Simulation summary

- F3 O1 W1 in Cmcm, No. 63: r²SCAN+rVV10 cell volume per atom 12.3 Å³ per atom
- In2 Mg2 Sr1 Zn2 in R-3m, No. 166: DFT-PBEsol cell volume per atom 23.6 Å³ per atom
- Mo1 Nb1 W1 in C2/m, No. 12: DFT-r2SCAN cell volume per atom 16.4 Å³ per atom
- In1 Pu2 Rh2 in P4/mbm, No. 127: PET-OMat-S (machine-learned potential) cell volume per atom 21.1 Å³ per atom
- N2 V1 Y1 in P6_3/mmc, No. 194: DFT-r2SCAN cell volume per atom 11.1 Å³ per atom
- UCuAs2 in P4/nmm: DFT-PBEsol cell volume per atom 17.8 Å³ per atom
- La1 O6 Sb1 Sn1 in P312, No. 149: MACE-MPA-0 (machine-learned potential) cell volume per atom 14.6 Å³ per atom
- dinickel silicide in Pmmn, No. 59: MACE-MPA-0 (machine-learned potential) cell volume per atom 11.1 Å³ per atom [measured: Ni2Si (P63/mmc): volume = 10.22 Å³/atom (diffraction)]
- Cu2 S3 Si1 Te1 Zn1 in Cc, No. 9: SevenNet-0 (machine-learned potential) cell volume per atom 20.4 Å³ per atom
- Cd1 S3 Te2 Zn4 in Imm2, No. 44: DFT-r2SCAN cell volume per atom 24.1 Å³ per atom
- C1 Mn8 N1 in Fm-3m, No. 225: MACE-MPA-0 (machine-learned potential) cell volume per atom 10.6 Å³ per atom
- Al1 Ga1 N1 P1 in Pmc2_1, No. 26: r²SCAN+D3(BJ)-ATM cell volume per atom 15.0 Å³ per atom
- K1 Na1 Se2 Zn1 in C2/c, No. 15: PET-OMat-S (machine-learned potential) cell volume per atom 29.0 Å³ per atom
- Co1 Mg1 Ru1 Si1 in F-43m, No. 216: DFT-PBEsol cell volume per atom 12.2 Å³ per atom
- Cu2 Hg1 S4 Sn1 in Pmn2_1, No. 31: optB88-vdW cell volume per atom 22.4 Å³ per atom
- MgCdO2 in Pmmn: r²SCAN+rVV10 cell volume per atom 11.2 Å³ per atom